First-principles data

r2SCAN run on TiPd2Cd (P4/mmm) finished: density = 9.399 g cm⁻³, mean distance to the closest neighbouring atom = 2.725 Å, unit-cell edge length a = 3.155 Å, length of lattice vector c = 6.624 Å, mean Cd-site bond distance (CN = 14) = 3.030 Å
GFN1-xTB (tight binding) run on trigonal ordered AlP₀.₅As₀.₂₅Sb₀.₂₅ (P3m1, trigonal) finished: C44 = 16.60 GPa, Poisson's ratio (Voigt–Reuss–Hill average) = 0.354, hardness (Vickers, empirical estimate) = 3.407 GPa, speed of sound (longitudinal, polycrystalline) = 5.393 km/s, shear sound speed (polycrystalline) = 2.565 km/s, Debye temperature from elastic wave velocities = 305.7 K
r2SCAN run on hcp iridium, (112̄0) biaxial strain, ε = +2.4% finished: unit-cell edge length a = 2.769 Å, length of lattice vector c = 4.526 Å, density = 21.68 g cm⁻³, mean distance to the closest neighbouring atom = 2.688 Å, minimum first-shell coordination distance d_min of Ir = 2.688 Å, maximum distance from Ir to its first-shell neighbors = 2.775 Å; vs observed: unstrained Ir (Fm-3m): density = 22.4 g/cm³ (298 K, rounded value)
HSE06 run on Ru2Ni3Ag (P4/mmm) finished: electronic DOS in a window of about ±0.2 eV centered on the Fermi energy = 0.758 states/eV per atom
HSE06 run on AgGeP (R3m), on the lattice of AgSiP (remark: without LO-TO splitting) finished: highest phonon wavenumber at q = 0 (without LO–TO splitting) = 460 cm-1
LDA run on tetragonal YBiO₂I₂ (P4mm, tetragonal) (remark: without LO-TO splitting) finished: highest phonon wavenumber at q = 0 (without LO–TO splitting) = 478 cm-1
PET-OMAD-S (machine-learned potential) run on InRhPdZn (F-43m) finished: enthalpy of formation = -0.48 eV atom⁻¹
HSE06 run on tetragonal ordered In₀.₅Ga₀.₂₅Al₀.₂₅As (I4̄, tetragonal) finished: calculated band-gap energy = 1.17 eV
HSE06 run on NiRh2Ga3 (P4/mmm) finished: electronic DOS in a window of about ±0.2 eV centered on the Fermi energy = 0.281 states/eV per atom
RPA@PBEsol run on δ1-molybdenum mononitride (remark: doubtful: it includes the strain energy of another functional's geometry) finished: enthalpy of formation = -0.28 eV atom⁻¹; vs observed: MoN (phase not stated): formation enthalpy = -17 kcal/mol, or -0.369 eV/atom
MACE-MPA-0 (machine-learned potential) run on monoclinic HfZr₅Ga₃O₃ (hafnium zirconium gallium oxide) (Cm, monoclinic) (remark: doubtful: it relaxed to a cell whose proportions differ from the given one's by over 8%) finished: highest Γ-point phonon frequency of the simulation cell = 368.6 cm-1, mixing enthalpy with respect to R3m Hf₂GaO and R3m Zr₂GaO = -4.125 meV per atom
BEEF-vdW run on Sc2Zr2FeRuCo2 (I4mm) finished: mean atomic volume = 16.1 Å³ per atom
HSE06 run on Hf2RuAu (Fm-3m) finished: electronic DOS in a window of about ±0.2 eV centered on the Fermi energy = 0.592 states/eV per atom, ⟨vF⟩ = 5.151 10⁵ m/s, C11 = 176.8 GPa, C12 = 177.4 GPa, C44 = 65.19 GPa
LDA (VWN) run on monoclinic YGa₂Si₂ (yttrium gallium silicide) (C2/m, monoclinic) finished: electronic DOS in a window of about ±0.2 eV centered on the Fermi energy = 0.443 states/eV per atom
HSE06 run on hafnon (hafnium silicate), (001) biaxial strain, ε = +1% finished: calculated minimum direct energy gap = 7.438 eV
SevenNet-0 (machine-learned potential) run on K3AuO (Pm-3m) finished: mean atomic volume = 30.2 Å³ per atom; vs observed: volume = 28.78 Å³/atom (diffraction)
HSE06 run on monoclinic Be₂Ge₂PBi₃ (C2, monoclinic) finished: calculated band-gap energy = 0.32 eV
PBEsol+SOC run on cubic TiGe (titanium germanide) (P2₁3, cubic) finished: electronic DOS in a window of about ±0.2 eV centered on the Fermi energy = 0.974 states/eV per atom
PBEsol run on rhombohedral ordered Cd₀.₆Hg₀.₄Se₀.₄Te₀.₆ (R3m, rhombohedral) finished: bulk elastic modulus = 45 GPa
LAK run on monoclinic HgTl₂PbBr₄ (mercury thallium lead bromide) (C2/m, monoclinic) finished: CBM effective mass = 0.36 m_e
PBEsol run on tetragonal NaAgC₂ (sodium silver carbide) (P4/mmm, tetragonal) finished: CBM effective mass = 0.34 m_e
r2SCAN run on trigonal Ni-Au-Bi compound NiAuBi₂ (P3̄m1, trigonal), cell parameters taken from NiAuSn₂ finished: calculated band-gap energy = 0.00 eV
PBEsol run on tetragonal ordered GaAs₀.₅P₀.₅ (P4̄m2, tetragonal), 2/2 SL finished: mean atomic volume = 21.3 Å³ per atom
HSE06 run on Ag2CdSiSe2Te2 (C2) finished: calculated band-gap energy = 1.26 eV
MACE-MPA-0 (machine-learned potential) run on rhombohedral Sr-Au-Zn-Ga compound SrAuZnGa (R3m, rhombohedral) finished: C44 = 15.67 GPa, Poisson's ratio (Voigt–Reuss–Hill average) = 0.310, speed of sound (longitudinal, polycrystalline) = 3.194 km/s, shear sound speed (polycrystalline) = 1.676 km/s, Debye temperature from elastic wave velocities = 192.5 K
PET-OMAD-S (machine-learned potential) run on trigonal InAl₂PAs₂ (P3m1, trigonal) finished: mean atomic volume = 23.7 Å³ per atom
HSE06 run on tetragonal Hf-Ni compound HfNi (P4/nmm, tetragonal) (remark: without LO-TO splitting) finished: highest phonon wavenumber at q = 0 (without LO–TO splitting) = 176 cm-1
SOGGA11 run on wurtzite boron phosphide finished: static dielectric constant κ = 9.6; vs observed: BP (F-43m): static permittivity = 11
PBEsol run on tetragonal Sr-Ca-La-Ru compound SrCa₂LaRu (P4/mmm, tetragonal) finished: basal-plane ρλ = 23.50 10⁻¹⁶ Ω m², ρ0 × λ (∥ c) = 23.08 10⁻¹⁶ Ω m², Poisson's ratio (Voigt–Reuss–Hill average) = 0.276, speed of sound (longitudinal, polycrystalline) = 3.799 km/s, shear sound speed (polycrystalline) = 2.115 km/s, Debye temperature from elastic wave velocities = 215.3 K
r2SCAN run on cubic PdTl₂Br₆ (palladium thallium bromide) (Fm3̄m, cubic) (remark: without LO-TO splitting) finished: highest phonon wavenumber at q = 0 (without LO–TO splitting) = 257 cm-1
RPA@r2SCAN run on ScInS2 (R-3m) finished: enthalpy of formation = -1.58 eV atom⁻¹
r2SCAN run on trigonal ordered Ga₀.₅Al₀.₅As (P3m1, trigonal), (0001) biaxial strain, ε = +1.5% (remark: doubtful: two programs disagree under PBEsol) finished: c-axis phonon thermal conductivity κph at T = 300 K = 34.09 W/mK; vs observed: unstrained Ga0.5Al0.5As (alloy, F-43m): thermal conductivity = 11 W/(m K) (alloy)